{"compound": "GeSnSi2O8", "space_group": "P3", "method": "DFT (PBEsol)", "m_e* [m_e]": 0.58}
{"compound": "rock-salt TiC", "space_group": "Fm-3m", "system": "(110) surface, 7.7 Å film", "experiment": "TiC (Fm-3m): mean surface energy = 1.19 J/m² (polycrystal)", "method": "DFT-LDA", "remark": "doubtful: it includes the strain energy of another functional's geometry", "surface energy γ [J/m2]": 4.11}
{"compound": "Sb2AsClBr2", "space_group": "Pmn21", "system": "sheet, 1 layer", "method": "PBE+D3(BJ)", "remark": "doubtful: the cell's symmetry or starting geometry may have kept it from a lower structure", "ionization potential [eV]": 4.73}
{"compound": "Th2Cu", "space_group": "I4/mcm", "method": "r2SCAN+D3(BJ)", "average DOS within approximately ±0.2 eV of the Fermi level [states/eV per atom]": 1.047}
{"compound": "Cs2O", "space_group": "R-3m", "experiment": "smallest direct gap = 2.2 eV (powder, 4.2 K, optical absorption)", "method": "DFT-LDA", "calculated minimum direct band gap [eV]": 0.896}
{"compound": "HfTiO4", "space_group": "P21212", "system": "Ga dopant on a Ti site, 1 in 4", "method": "optB88-vdW", "net spin magnetic moment per cell [μB]": 1, "maximum local spin moment [μB]": 0.162}
{"compound": "C", "space_group": "Fd-3m", "system": "(110) surface, 7.5 Å film, hydrogen-capped", "experiment": "bulk C (diamond, Fd-3m): band gap = 5.4 eV (300 K)", "method": "DFT (PBEsol)", "calculated energy band gap [eV]": 2.17}
{"compound": "(110) ZnTe surface", "system": "6.6 Å film", "experiment": "surface energy = 0.56 J/m² ((110) face, fracture energy, fracture experiments)", "method": "DFT (PBE)", "surface energy γ [J/m2]": 0.27}
{"compound": "Sn2BiSb3Te8", "space_group": "Cm", "system": "sheet, 1 layer", "method": "rev-vdW-DF2", "remark": "doubtful", "reciprocal of the direction-averaged inverse hole effective mass [m_e]": 0.166}
{"compound": "MnPtSb", "space_group": "P42/mmc", "system": "Cu dopant on a Mn site, 12.5% Cu", "method": "DFT-LDA", "average DOS within approximately ±0.4 eV of the Fermi level [states/eV per atom]": 0.508, "spin polarization P close to the Fermi level [%]": -20.99, "net spin magnetic moment per cell [μB]": 30.43, "maximum local spin moment [μB]": 3.997}
{"compound": "MgHgSeTe", "space_group": "R3m", "method": "SevenNet-0 (machine-learned potential)", "ΔE_f [eV atom⁻¹]": -0.59}
{"compound": "InAlPSb", "space_group": "R3m", "system": "S dopant on a Sb site, 1 in 7", "method": "PET-MAD-S 1.6 (machine-learned potential)", "ΔE_sub [eV]": -1.27}